Computed values

r2SCAN predicts that SrSnO3 (R-3) has a calculated band-gap energy of 3.53 eV. Experiment gives SrSnO3 (Pnma) an optical gap of 3.88 eV (298 K, direct allowed, undoped sample, UV-visible absorption).
HSE06 predicts that NaGaAs (#12) (at p = 6 GPa) has a calculated band-gap energy of 0.97 eV.
optPBE-vdW predicts that MgNbCu4 (#216) has a calculated band-gap energy of 0.00 eV.
PBEsol+SOC gives half-Heusler HfPdSn (#216) (at p = 1.5 GPa) a calculated band-gap energy of 0.40 eV.
HSE06@PBE gives RbYO2 (R-3m) (on the lattice of RbLaO2) a calculated band-gap energy of 4.57 eV.
MN12-SX predicts that In2GaTe3 (#164) ((0001)-plane biaxial strain: +2%) has a calculated band-gap energy of 0.00 eV.
PBE0 predicts that Mg2ZnCdSn2O8 (#44) has a calculated band-gap energy of 4.20 eV.
DD-RSH-CAM gives zinc gallate spinel a calculated band-gap energy of 5.77 eV.
r2SCAN predicts that Cu2Te2S (C2/m) (+1.5% biaxial strain in the (001) plane) has a calculated band-gap energy of 0.00 eV.
LDA (VWN) predicts that Mg5In (#155) has a calculated band-gap energy of 0.00 eV.
HSE06 gives ordered In0.25Ga0.75P (#6) (at p = 1.5 GPa) a calculated band-gap energy of 1.90 eV.
rSCAN gives ScAl2N3 (#119) (at p = 5 GPa) a calculated band-gap energy of 2.86 eV.
GW (G₀W₀@r2SCAN) gives CuYTe2 (#160) (constrained to the CuInTe2 lattice) a calculated band-gap energy of 0.61 eV. In experiments on unstrained CuYTe2 (low-temperature trigonal, P-3m1), the band gap is 0.6 eV (ceramic).
LDA predicts that LaInGaAl2 (#63) has a calculated band-gap energy of 0.00 eV.
HSE06 predicts that Sr2Hg4AlInSi2 (#5) has a calculated band-gap energy of 0.00 eV.
B1WC predicts that Mg2Cd3Se3Te2 (#160) has a calculated band-gap energy of 1.21 eV.
LDA predicts that Nb2AlC (#8) has a calculated band-gap energy of 0.00 eV. Experiment gives Nb2AlC (P63/mmc) a band gap of 0 eV (a metal, no gap).
DD-RSH-CAM gives InPO4 (I41/amd) a calculated band-gap energy of 6.99 eV. In experiments on InPO4 (orthorhombic, Cmcm), the band gap is 4.5 eV.
HSE06 predicts that FrCs4HBr4 (#87) (+3% strain along [100], no Poisson relaxation) has a calculated band-gap energy of 3.68 eV.
GW (G₀W₀@r2SCAN) gives Cu2AlBSe4 (#82) a calculated band-gap energy of 2.29 eV.
r2SCAN+rVV10 predicts that Ni6In5Sn (#155) ([0001], [1-100] shear strain component = +2.25%) has a calculated band-gap energy of 0.00 eV.
HSE06 gives zirconium germanate (#12) (constrained to the TiGeO4 lattice) a calculated band-gap energy of 5.34 eV.
HSE06 gives In3AlSb2As2 (#160) ((0001)-plane biaxial strain: -1.2%) a calculated band-gap energy of 0.00 eV.
OFR2 predicts that LaPtGe2Al (#107) has a calculated band-gap energy of 0.00 eV.